Computed values

Co$_{3}$Pd (space group Imm2), FM ordering; DFT (PBEsol); net moment: 1.38 μB per atom
RuPtNi$_{6}$ (space group Pmm2); DFT (PBEsol); net moment: 0.58 μB per atom
AuCoSe$_{2}$ (space group Amm2); DFT (PBEsol) (remark: doubtful); net moment: 0.39 μB per atom
CsFeSnO$_{4}$ (space group Imm2); r2SCAN meta-GGA; net moment: 0.00 μB per atom
TiRuO4 (space group P21/c); TPSS; net moment: 0.31 μB per atom
Ba$_{2}$ZnOsO$_{6}$ (space group Fm$\bar{3}$m); rev-vdW-DF2; net moment: 0.20 μB per atom
Ir3Co (space group Cmmm), +2.25% biaxial strain in the (001) plane; DFT (PBE); net moment: 0.00 μB per atom
corundum-type chromic oxide, +2.25% [11$\bar{2}$0] uniaxial strain; HSE06 hybrid DFT; net moment: 0.00 μB per atom
RuRhCo2 (space group P3m1), +1.5% biaxial strain in the (0001) plane; DFT (PBE); net moment: 0.79 μB per atom
MnNi2Co (space group P3m1); DFT (PBE); net moment: 0.45 μB per atom
LuAg$_{2}$MnO$_{4}$ (space group C2/m); DFT (PBE); net moment: 0.50 μB per atom
ordered MnP$_{0.5}$As$_{0.5}$ (space group Pmc2$_{1}$), (001) biaxial strain, ε = -0.75%; DFT (PBE); net moment: 0.77 μB per atom
CoNi$_{3}$Al$_{4}$ (space group Im$\bar{3}$m), (001) biaxial strain, ε = -1%; DFT (PBEsol); net moment: 0.09 μB per atom
Sr$_{3}$LaV$_{2}$O$_{9}$ (space group P6$_{3}$/mmc); r2SCAN meta-GGA; net moment: 0.07 μB per atom
L12 Ni$_{3}$Au; DFT (PBEsol); net moment: 0.40 μB per atom [measured: Ni0.75Au0.25 (alloy, Fm-3m): saturation moment per atom = 0.32 μB (quenched solid solution, from saturation magnetisation extrapolated to 0 K)]
Sr2ZrRuO6 (space group P4/mmm); DFT (PBE); net moment: 0.20 μB per atom
Mn$_{3}$NiP (space group P4/mmm); r2SCAN meta-GGA (remark: not the ground state); net moment: 2.24 μB per atom
MnSO4 (space group Cmcm), spins ferromagnetic; HSEsol; net moment: 0.83 μB per atom
Sr$_{2}$Mn$_{2}$O$_{5}$ (space group P4/mmm), initial space group P4/mmm; SCAN (remark: not the ground state); net moment: 0.76 μB per atom
NaSnVO4 (space group Pmc21); PBE+U; net moment: 0.00 μB per atom
Mn$_{2}$PBr (space group Cm), +1% [100] uniaxial strain; HSEsol; net moment: 0.00 μB per atom
ordered FeCuIn$_{0.5}$Al$_{0.5}$ (space group P$\bar{6}$m2), at 10 GPa; WC; net moment: 0.67 μB per atom
Eu2Rh3Sn5 (space group Cmc21); PBE+U; net moment: 1.42 μB per atom
TaFe2 (space group Fd-3m); r2SCAN meta-GGA; net moment: 1.26 μB per atom
MnSe (space group Cmc21), -2% uniaxial strain along [010]; DFT (PBEsol); net moment: 0.00 μB per atom
CrTi$_{6}$C$_{4}$Al (space group P$\bar{6}$m2), +1% biaxial strain in (0001), no Poisson relaxation; DFT (PBEsol); net moment: 0.19 μB per atom
α′-CoFe; DFT (PBE); net moment: 2.26 μB per atom [measured: saturation moment per atom = 2.35 μB (CsCl type (B2), atomically ordered)]
Li5Cr4FeO10 (space group R-3m); PBE+U; net moment: 0.85 μB per atom
Tl$_{2}$CrO$_{3}$ (space group Cmcm); PBE+U; net moment: 0.33 μB per atom
ordered Nb$_{0.5}$Ta$_{0.5}$VO$_{4}$ (space group Pm), (001) biaxial strain, ε = +1.5%; DFT (PBE); net moment: 0.33 μB per atom
Th2Fe17 (space group R-3m); DFT (PBEsol); net moment: 1.51 μB per atom [measured: net moment = 1.6 μB/atom (at 5 K, by SQUID magnetometry, on a powder)]
Mn$_{3}$CoCu$_{2}$Al$_{6}$ (space group P4/mmm); DFT-LDA; net moment: 0.49 μB per atom